Simulation summary

When MgZnIn4O8 (F-43m) is calculated with GGA-PBE, the volume is 13.2 Å³/atom.
When Sc2CuO3S (P-6m2, No. 187) is calculated with GGA-PBEsol, the volume is 14.3 Å³/atom.
We ran bond-order (force field) on wurtzite CdSe (P63mc, No. 186) (+1.6% biaxial strain in the (11-20) plane) and found that its volume is 28.1 Å³/atom. Experiment gives unstrained CdSe (P63mc) a volume of 28.05 Å³/atom (diffraction).
When Pt3NiSi4 (Pm, No. 6) (+2% biaxial strain in the (001) plane) is calculated with PET-MAD-S 1.6 (machine-learned potential), the volume is 14.6 Å³/atom.
We ran RPBE on TaMnCoAl (F-43m, No. 216) and found that its volume is 13.3 Å³/atom.
When MnS (Cmc21) is calculated with PET-OMat-S (machine-learned potential), the volume is 22.6 Å³/atom. Measurements on MnS (F-43m) find a volume of 21.95 Å³/atom (diffraction).
We ran r2SCAN meta-GGA on Cr3MnGaAl (P4mm, No. 99) and found that its volume is 12.0 Å³/atom.
When CsLaCl4 (R-3m, No. 166) (at 4.5 GPa) is calculated with SevenNet-0 (machine-learned potential), the volume is 30.0 Å³/atom.
We ran rigid-ion Morse (force field) on Mg4Zn3O7 (Cm, No. 8) (+3% uniaxial strain along [001]) and found that its volume is 9.5 Å³/atom.
We ran PET-OMat-S+D3(BJ) (machine-learned potential) on K2SrH2Br2 (P4/mmm) and found that its volume is 31.2 Å³/atom.
When CoSe (P63/mmc, No. 194) (at 1.5 GPa) is calculated with GGA-PBE, the volume is 14.5 Å³/atom. In the lab, CoSe (P63/mmc) at ambient pressure shows a volume of 15.12 Å³/atom (diffraction).
We ran GFN1-xTB (tight binding) on NbWMo2S8 (Cm, No. 8) (-2.4% uniaxial strain along [010]) and found that its volume is 16.6 Å³/atom.
When GaN (P63/mmc, No. 194) is calculated with GFN1-xTB (tight binding), the volume is 11.3 Å³/atom. Measurements on GaN (P63mc) find a volume of 11.52 Å³/atom (diffraction).
When TeSe (Cmcm, No. 63) is calculated with PET-MAD-S 1.6 (machine-learned potential), the volume is 27.3 Å³/atom.
We ran GGA-PBEsol on ordered W0.5Mo0.5O3 (Amm2, No. 38) and found that its volume is 14.0 Å³/atom.
When MgZn2O3 (R3, No. 146) (at 5 GPa) is calculated with CHGNet 0.3.0 (machine-learned potential), the volume is 11.9 Å³/atom.